First-principles data

crystal  symmetry  case  method  remark  result  lab value
antifluorite disodium selenide  -  lattice parameters and atomic positions from r2SCAN+rVV10  r²SCAN with spin-orbit coupling  -  computed band gap 2.6 eV  -
Cs2Ag2TiS4  P4_2/mcm  -  LAK  -  formation energy -1.2 eV/atom  -
potassium triniobate  Cmcm  -  HSE06+D3  -  formation energy -2.7 eV/atom  -
filled skutterudite CeFe4P12  Im-3  -  PBE+U  -  volume 14 Å³/atom  -
calcite-type manganous carbonate  -  -  r²SCAN+D4  -  spin moment of Mn 4.25 μB  ordered moment 5 μB (calcite, for Mn)
cubic zirconium tungstate  P2_13  geometry optimized with r2SCAN  HLE17  -  computed least direct gap 3.93 eV  band gap 4.0 eV (powder)
HfRh3  Pm-3m  -  BLYP  -  net magnetic moment 0.0 μB/atom  -
rocksalt caesium hydride  Fm-3m  -  r²SCAN+rVV10  -  isotropic shear modulus 6.85 GPa; isotropic Young's modulus 16.9 GPa; isotropic Poisson's ratio 0.234; elastic constant C11 28.9 GPa; elastic constant C12 1.5 GPa; elastic constant C13 1.5 GPa  -
L21 Ru2VGe  -  -  vdW-DF2  -  spin moment of V 0.99 μB  -
CsCl-type CsI  Pm-3m  -  r²SCAN+D3  -  elastic constant C33 25.6 GPa; elastic constant C44 7.9 GPa; elastic constant C66 7.9 GPa  C44 6.44 GPa (CsCl type, single crystal, 286 K)
EuIrGe3  I4mm  -  r²SCAN+rVV10, corrected for spin-orbit coupling  -  formation energy -0.7 eV/atom  -
KAsSe2  Cc  -  revPBE  -  lattice constant a 8.115 Å; lattice constant b 11.905 Å; lattice constant c 13.079 Å; cell angle β 106.50 degrees  -
Ba3Ta2Se9  P2_1/c  -  revPBE  it relaxed far from the starting structure  volume 32 Å³/atom  volume 28.37 Å³/atom (273 K, diffraction)
vacancy-ordered double perovskite rubidium hexabromostannate(IV)  Fm-3m  lattice parameters and atomic positions from r2SCAN+rVV10  G0W0@r²SCAN, plus r²SCAN's shift by spin-orbit coupling  -  computed band gap 3.4 eV  -
calcium magnesium silicide  Pnma  -  vdW-DF3-opt2  -  lattice constant a 7.402 Å; lattice constant b 4.401 Å; lattice constant c 8.247 Å  a = 7.475, b = 4.427, c = 8.315 Å (296 K, diffraction, on the paper's own axes)
Ba2BiInS5  Cmc2_1  -  PBEsol  -  lattice constant a 4.146 Å; lattice constant b 18.164 Å; lattice constant c 12.661 Å  a = 4.253, b = 18.252, c = 12.685 Å (293 K, diffraction, on the paper's own axes)
Ba2CuTeO6  C2/m  -  BEEF-vdW  it relaxed far from the starting structure; in its own antiferromagnetic order  net magnetic moment 0.0 μB/atom  -
TlAgSe2  P-31m  -  r²SCAN0  it relaxed far from the starting structure  computed band gap 0.8 eV  TlAgSe2 (phase not stated): band gap 0.72 eV
gillespite I (BaFeSi4O10)  -  -  vdW-DF3-opt2  -  volume 14 Å³/atom  volume 14.19 Å³/atom (diffraction)
Eu2W3O12  C2/c  -  HSE06+D3  D3 may have made this false  net magnetic moment 0.7 μB/atom  -
Cs2CdGe3Se8  P2_12_12_1  -  vdW-DF2  -  formation energy -0.6 eV/atom  -
Mn3B4  Immm  -  optB88-vdW  -  formation energy -0.4 eV/atom  formation enthalpy -236.4 kJ/mol (orthorhombic, 298 K)
ZrIr  Pm-3m  -  PBE  -  volume 18 Å³/atom  volume 18.26 Å³/atom (diffraction)
neodymium ditelluride  P4/nmm  -  B3LYP  -  formation energy -1.4 eV/atom  -
magnesium monoxide  Fm-3m  -  rVV10  without LO-TO splitting  highest zone-center phonon frequency 369 cm-1  highest zone-centre phonon 396 cm⁻¹ (rocksalt, single crystal, 300 K, infrared spectroscopic ellipsometry)
palladium  Fm-3m  -  PBE+D3  -  isotropic shear modulus 50.9 GPa; isotropic Young's modulus 140 GPa; isotropic Poisson's ratio 0.379; elastic constant C11 233 GPa; elastic constant C12 174 GPa; elastic constant C13 174 GPa  shear modulus 43.44 GPa (fcc (A1)), Young's modulus 112 GPa (in tension), Poisson's ratio 0.39 (polycrystal, 295 K), C11 234.1 GPa (fcc, 0 K), C12 176 GPa (cubic, single crystal)
inverse spinel magnesium thioindate  Imma  -  BEEF-vdW  -  bulk modulus 63 GPa  -
rock-salt SrTe  Fm-3m  on the r2SCAN+rVV10 structure  AFQMC  in a supercell of 8 atoms, carried to the infinite crystal by the RPA  volume 37 Å³/atom  -
wurtzite indium mononitride  P6_3mc  -  r²SCAN, at 300 K with vibrations  -  volume 16 Å³/atom  volume 15.39 Å³/atom (diffraction)
monoclinic strontium chromate(VI)  -  -  PBE+U  -  formation energy -2.5 eV/atom  formation enthalpy -1435 kJ/mol (monoclinic)
Cs2CdGe3S8  P2_12_12_1  lattice parameters and atomic positions from r2SCAN+rVV10  PBEsol-1/2  -  computed band gap 2.9 eV  band gap 3.38 eV (orthorhombic)
LaAu2Ge2  I4/mmm  -  r²SCAN0  -  formation energy -0.7 eV/atom  -